GGA-PBEsol run on Te (tellurium) [No. 221], (001) facet, 16.0 Å film finished: density of states within about 0.2 eV of the Fermi level = 0.620 states/eV per atom
GGA-PBEsol run on SnSSe [Imma], neutral Sn interstitial, 24-atom cell, from the pure elements finished: formation energy = -0.06 eV
GGA-PBE run on AuCoMoTi (110) [No. 99], 6.7 Å film finished: work function = 4.48 eV
GGA-PBEsol run on GeSi5 [P3m1] finished: volume = 20.4 Å³/atom
GGA-PBEsol run on VInO3 [No. 62] finished: density of states within about 0.4 eV of the Fermi level = 0.490 states/eV per atom, spin polarisation near the Fermi level = 93.30 %, largest spin moment on one atom = 1.421 μB
PET-OMat-S (machine-learned potential) run on Al4NiCoRh2 [No. 123] finished: formation energy = -0.82 eV/atom
r2SCAN+D3(BJ)-ATM run on ThGeO4 (thorium orthogermanate) [No. 88], (001) facet, 5.7 Å film finished: surface energy = 1.20 J/m2
GGA-PBE run on Mg4Te3Se [No. 215] finished: highest zone-centre vibration of the computed cell = 282.5 cm⁻¹, energy of mixing from MgTe and MgSe in the F-43m structure = 13.05 meV/atom
LDA run on AlNiPtAs (100) [No. 31], 7.4 Å film finished: density of states within about 0.2 eV of the Fermi level = 0.504 states/eV per atom
revPBE run on LaSO (110) [No. 64], 10.9 Å film finished: ionization energy = 3.35 eV
r²SCAN run on PdS (palladium monosulfide) [No. 131] finished: volume = 18.8 Å³/atom; vs lab value: PdS (P42/m): volume = 17.08 Å³/atom (diffraction)
PBE+D3(BJ) run on In2SeS [No. 160], two-dimensional (2D) nanosheet, 4 layers finished: calculated band gap = 0.74 eV
HSE06@PBE run on GeSiO4 [P21/c], neutral Si-on-Ge antisite, 36-atom cell finished: calculated widest gap near the Fermi level = 4.899 eV, calculated gap between filled and empty levels = 4.899 eV
GGA-PBE run on TaCoSb [F-43m], (110) surface, 6.3 Å film finished: work function = 4.45 eV
rSCAN run on ZnHgSSe (11-20) [No. 156], 8.0 Å film finished: ionization energy = 5.95 eV
GGA-PBEsol run on Si8Ge6SnC [No. 8] finished: formation energy = 0.19 eV/atom
GGA-PBE run on PdNiGe2 [Pmc21], (010) surface, 18.0 Å film finished: work function = 4.31 eV
SevenNet-0 (machine-learned potential) run on IrO2 (iridium(IV) oxide) [No. 205] finished: formation energy = -0.71 eV/atom; vs lab value: IrO2 (P42/mnm): formation enthalpy = -241.5 kJ/mol (298 K)
PET-OMat-S (machine-learned potential) run on Ti3CN2 (001) [No. 71], 13.6 Å film finished: surface energy = 2.47 J/m2
LDA run on tetragonal potassium acid fluoride, K-site Rb, 1 in 8 finished: substitution energy = 0.14 eV
GGA-PBEsol run on CuRh (11-20) [No. 187], 8.0 Å film finished: density of states within about 0.2 eV of the Fermi level = 1.350 states/eV per atom, largest spin moment on one atom = 0.000 μB
SevenNet-0 (machine-learned potential) run on Zr2N [P42/mnm], neutral N vacancy, 24-atom cell, Zr-rich finished: formation energy = -0.44 eV
rev-vdW-DF2 run on GeCrTe3 [No. 148] finished: lattice constant a = 6.889 Å, lattice constant c = 20.32 Å; vs lab value: a = 6.827, c = 20.562 Å (trigonal R-3 layered, single crystal, hexagonal setting, literature diffraction)
GGA-PBEsol run on Zn2Cu3 (001) [No. 71], 6.7 Å film finished: density of states within about 0.2 eV of the Fermi level = 0.287 states/eV per atom